When Sb2CO5 (Imm2) (at 1.5 GPa) is calculated with LDA, the computed lowest direct band-gap energy E_dir is 1.141 eV.
When alpha-CsSnI3 (Pm-3m) is calculated with r2SCAN+SOC (remark: doubtful: the gap is so narrow that the bands may be crossed or inverted), the computed lowest direct band-gap energy E_dir is 0.119 eV.
When MoO4W (P-6m2, hexagonal) (-2% biaxial strain in the (0001) plane) is calculated with PBEsol, the computed lowest direct band-gap energy E_dir is 1.419 eV.
We ran GW (G₀W₀@PBE) on O3PbTi (R3m, rhombohedral) and found that its computed lowest direct band-gap energy E_dir is 3.751 eV.
When Li2O6TiW (Pmm2, orthorhombic) is calculated with HSE06, the computed lowest direct band-gap energy E_dir is 3.203 eV.
When KSe2V (C2/c, monoclinic) is calculated with PBE (remark: doubtful: the gap is so narrow that the bands may be crossed or inverted), the computed lowest direct band-gap energy E_dir is 0.278 eV.
We ran PBEsol on TiWO5 (I4mm) and found that its computed lowest direct band-gap energy E_dir is 0.677 eV.
We ran HSE06@PBE on CaO2 (I4/mmm, tetragonal) (on the lattice of SrO2) and found that its computed lowest direct band-gap energy E_dir is 4.938 eV.
When BaFCl (P4/nmm) (-1.5% biaxial strain in the (100) plane, other dimensions held) is calculated with HSE06@PBE, the computed lowest direct band-gap energy E_dir is 6.775 eV.
When AsGa3P2 (P-4m2, tetragonal) (+2.25% uniaxial strain along [100]) is calculated with PBE0@PBE, the computed lowest direct band-gap energy E_dir is 2.488 eV.
We ran HSE06 on Cl3CsMg (P63/mmc, hexagonal) and found that its computed lowest direct band-gap energy E_dir is 6.806 eV. In experiments on it, the band gap is 8.5 eV.
We ran WC on a nanosheet of Mo2SSe3 and found that its computed lowest direct band-gap energy E_dir is 1.477 eV.
We ran GFN1-xTB (tight binding) on SiGe (Pmm2) (+1.6% biaxial strain in the (001) plane) and found that its computed lowest direct band-gap energy E_dir is 0.244 eV.
We ran GW (G₀W₀@PBE) on SSn (Pnma, orthorhombic) (+3% biaxial strain in the (100) plane) and found that its computed lowest direct band-gap energy E_dir is 1.219 eV. Measurements on unstrained SSn (orthorhombic, Pnma) find a smallest direct gap of 1.3 eV (approximate).
When Mg2O3Zn (P-3m1, trigonal) (-2% biaxial strain in the (0001) plane) is calculated with WC, the computed lowest direct band-gap energy E_dir is 3.550 eV.
We ran PBEsol on W3MoO12 (I4mm) (at 6 GPa) and found that its computed lowest direct band-gap energy E_dir is 0.336 eV.
We ran PBE on hexagonal SeZn and found that its computed lowest direct band-gap energy E_dir is 1.177 eV. As measured, it has a band gap of 2.87 eV (single crystal, 15 K, optical transmission).
We ran PBEsol on HfN2OSi (Cc, monoclinic) and found that its computed lowest direct band-gap energy E_dir is 3.728 eV.
When a sheet of GaTe is calculated with PBE0@PBE, the computed lowest direct band-gap energy E_dir is 3.179 eV.
We ran HSE06 on La4O4SSe (P2/m) and found that its computed lowest direct band-gap energy E_dir is 4.037 eV.
When GaInN2 (P3m1, trigonal) is calculated with LDA, the computed lowest direct band-gap energy E_dir is 0.256 eV. In the lab, In0.5Ga0.5N (alloy, wurtzite, P63mc) shows a band gap of 1.75 eV (film, 295 K, optical absorption).
We ran HSE06@PBE on AlGaO3 (Cm, monoclinic) and found that its computed lowest direct band-gap energy E_dir is 4.958 eV. Experimentally, AlGaO3 (alloy, R-3c) has a band gap of 6.45 eV (film, XPS energy-loss onset).
We ran PBE0@PBE on BaO9Pb2Sn3 (P4/mmm, tetragonal) and found that its computed lowest direct band-gap energy E_dir is 3.827 eV.
We ran revPBE on CaTi2SnO6 (P4/mmm) and found that its computed lowest direct band-gap energy E_dir is 1.694 eV.
When GaAlN2 (I41/amd) is calculated with HSE06@PBE, the computed lowest direct band-gap energy E_dir is 3.158 eV.
When Ga3P5Sb2 (R3m, rhombohedral) is calculated with LDA (remark: doubtful: the gap is so narrow that the bands may be crossed or inverted), the computed lowest direct band-gap energy E_dir is 0.507 eV.
We ran HSEsol on F3La2Lu2N3 (Pm, monoclinic) and found that its computed lowest direct band-gap energy E_dir is 3.030 eV.
We ran PBEsol0 on MgO2Zn (P-4m2, tetragonal) (-3% biaxial strain in the (001) plane, other dimensions held) and found that its computed lowest direct band-gap energy E_dir is 4.633 eV. Experimentally, MgO2Zn (alloy, P63mc) has a band gap of 4.5 eV (film).
When LuO4Ta (P2/c, monoclinic) is calculated with HSE06@PBE, the computed lowest direct band-gap energy E_dir is 6.365 eV.
When Al3GaN4 (Pm-3m) (+0.75% biaxial strain in the (001) plane) is calculated with GW (G₀W₀@PBEsol), the computed lowest direct band-gap energy E_dir is 3.415 eV. In the lab, Al0.75Ga0.25N (alloy, wurtzite, P63mc) shows a band gap of 5.25 eV (film, 300 K, deep-UV photoluminescence).
We ran HSE06@PBE on RbAgIn2Br8 (P-1) (at 2 GPa) and found that its computed lowest direct band-gap energy E_dir is 2.045 eV.
We ran GW (G₀W₀@PBE) on AlGaIn2O6 (P-6m2, hexagonal) and found that its computed lowest direct band-gap energy E_dir is 3.360 eV.